First-principles data

vdW-DF-C09 predicts that CaAg4P2 (space group Cmmm) (-0.8% biaxial strain parallel to (001)) has an atomic volume of 17.9 Å3/atom.

r²SCAN gives Ti3Ni2PdGe3 (space group Amm2) a mass density of 7.545 g/cc, a ⟨dNN⟩ of 2.460 Å, a unit cell dimension a of 3.717 Å, a unit-cell edge length b of 10.79 Å, a lattice parameter c of 6.423 Å and a mean Pd–neighbor distance (4 nearest neighbors) of 2.513 Å.

HSE gives Sr2Pt3Cu (space group R-3m) an average DOS within approximately ±0.4 eV of the Fermi level of 0.370 states/eV per atom.

BEEF-vdW predicts that MnRh2Ga (space group Fm-3m) has an average DOS within approximately ±0.2 eV of the Fermi level of 0.700 states/eV per atom, an average Fermi velocity of 2.345 10⁵ m/s, a spin polarization around the Fermi energy of 74.32 % and a maximum local spin moment of 3.557 μB.

PET-OMat-S (machine-learned potential) predicts that V2Ru3 (space group I4/mmm) has a bulk modulus B0 of 231 GPa.

GGA-PBEsol gives In2BNP2 (space group Cm) a bulk modulus B0 of 105 GPa.

r²SCAN gives K2SnHfSe4 (space group P2/m) (remark: doubtful: the gap is so narrow that the bands may be inverted) an orientationally averaged effective hole mass (harmonic average) of 0.291 m_0.

r²SCAN predicts that MgTiIrAl (space group F-43m) (+1.6% biaxial strain parallel to (001)) has a ΔE vs. the undeformed cell of 4.238 meV per atom and an average in-plane normal stress (+ tensile, − compressive) of 2.945 GPa.

HSE predicts that magnesium oxide (space group Fm-3m) (uniaxial [111] strain of +1.5%) has an atomic volume of 9.4 Å3/atom. As measured, unstrained MgO (Fm-3m) has a volume of 9.34 Å³/atom (diffraction).

r²SCAN predicts that ZrAgInAl (space group Pmmm) (constrained to the ZrZnInAl lattice) has an intrinsic resistivity at 300 K of 12.5 μΩ-cm.

optB88-vdW predicts that PtCoO2 delafossite has an average Fermi velocity of 5.342 10⁵ m/s.

SCAN+rVV10 predicts that Ni2AgSn2 (space group P3m1) has an average DOS within approximately ±0.2 eV of the Fermi level of 0.335 states/eV per atom.

revTPSS gives Ta3Cu2Al3 (space group P3m1) a calculated Eg of 0.00 eV.

r²SCAN gives Sc4Zr (space group I4/m) a unit cell dimension a of 7.296 Å, a lattice parameter c of 4.584 Å, a mass density of 3.689 g/cc and a ⟨dNN⟩ of 3.207 Å.

HSE gives Nb2Ta3V (space group R-3m) an average DOS within approximately ±0.4 eV of the Fermi level of 0.920 states/eV per atom, a highest zone-center phonon frequency of the computed cell of 312.1 cm⁻¹ and an energy relative to the composition-weighted average of NbV2 and NbTa2 in their Fd-3m forms of -3.917 meV per atom.

EAM (force field) gives TiCu3 (space group Pmmn) (remark: without LO-TO splitting) a maximum zone-center phonon frequency (no LO-TO splitting) of 284 cm⁻¹.

GGA-PBEsol predicts that TaWNb (space group Amm2) has a longitudinal acoustic velocity (polycrystalline average) of 4.537 km/s, a transverse elastic wave velocity in the polycrystal of 1.972 km/s and a Debye temperature derived from elastic moduli of 258.9 K.

r²SCAN+D3(BJ) gives magnesium orthosilicate (space group Cmc2_1) (+1.2% biaxial strain parallel to (001)) a mean high-frequency relative permittivity of 3.100 and a zero-frequency electronic refractive index (directional average) of 1.761. In experiments on unstrained Mg2SiO4 (forsterite), the refractive index is 1.67 (at 589 nm, single value for birefringent crystal).

PET-OMat-S (machine-learned potential) predicts that Sc2GaSi2 (space group P4/mbm) (remark: without LO-TO splitting) has a maximum zone-center phonon frequency (no LO-TO splitting) of 433 cm⁻¹.

r²SCAN predicts that MgCd4S2Se3 (space group Imm2) has an orientationally averaged effective hole mass (harmonic average) of 0.381 m_0.

SCAN predicts that NbTi5C6 (space group P-3m1) (remark: doubtful: it includes the strain energy of another functional's geometry) has an E_f of -0.98 eV/atom.

HSE gives PtAu (space group P63/mmc) a calculated Eg of 0.00 eV. Experiment gives Au0.5Pt0.5 (alloy) a band gap of 0 eV (metallic, no gap).

GGA-PBEsol predicts that La6InPb3 (space group Pmm2) (remark: doubtful) has an average DOS within approximately ±0.2 eV of the Fermi level of 1.169 states/eV per atom.

GGA-PBEsol gives CaPd3B (space group P4mm) (+1.5% [001]/[110] shear strain) a calculated Eg of 0.00 eV.

TM predicts that ScNbGe (space group P4/nmm) has an atomic volume of 18.7 Å3/atom.

vdW-DF3-opt1 predicts that Ag2AsPN4 (space group I-4) (remark: doubtful) has an orientationally averaged effective hole mass (harmonic average) of 1.465 m_0.

r²SCAN predicts that Ta2MoCN2 (space group Ama2) has a calculated Eg of 0.00 eV.

vdW-DF3-opt2 gives SnGePb4 (space group P3m1) an atomic volume of 37.4 Å3/atom.

PET-MAD-S 1.6 (machine-learned potential) gives ScRhPtAu (space group Pmmm) an atomic volume of 16.0 Å3/atom.

DFT-LDA gives Sn3Ge8C (space group P3m1) a stiffness matrix element C33 of 164.6 GPa, a stiffness matrix element C44 of 33.86 GPa, a Hill-averaged Poisson ratio of 0.275, a Vickers hardness (empirical model) of 5.367 GPa, a longitudinal acoustic velocity (polycrystalline average) of 4.449 km/s and a transverse elastic wave velocity in the polycrystal of 2.478 km/s.

PET-OMAD-S (machine-learned potential) predicts that Ga2AlP2As (space group Cm) (uniaxial strain ∥ [100]: +1.6%, transverse dimensions constant) has a ΔE vs. the undeformed cell of 2.269 meV per atom and a σ (uniaxial, tension positive) of 2.148 GPa.

GGA-PBEsol gives titanium dioxide (space group C2/m) (constrained to the ZrO2 lattice) (remark: without LO-TO splitting) a maximum zone-center phonon frequency (no LO-TO splitting) of 651 cm⁻¹. In the lab, unstrained TiO2 (rutile, P42/mnm) shows a highest zone-centre phonon of 826 cm⁻¹ (Raman-active B2g mode).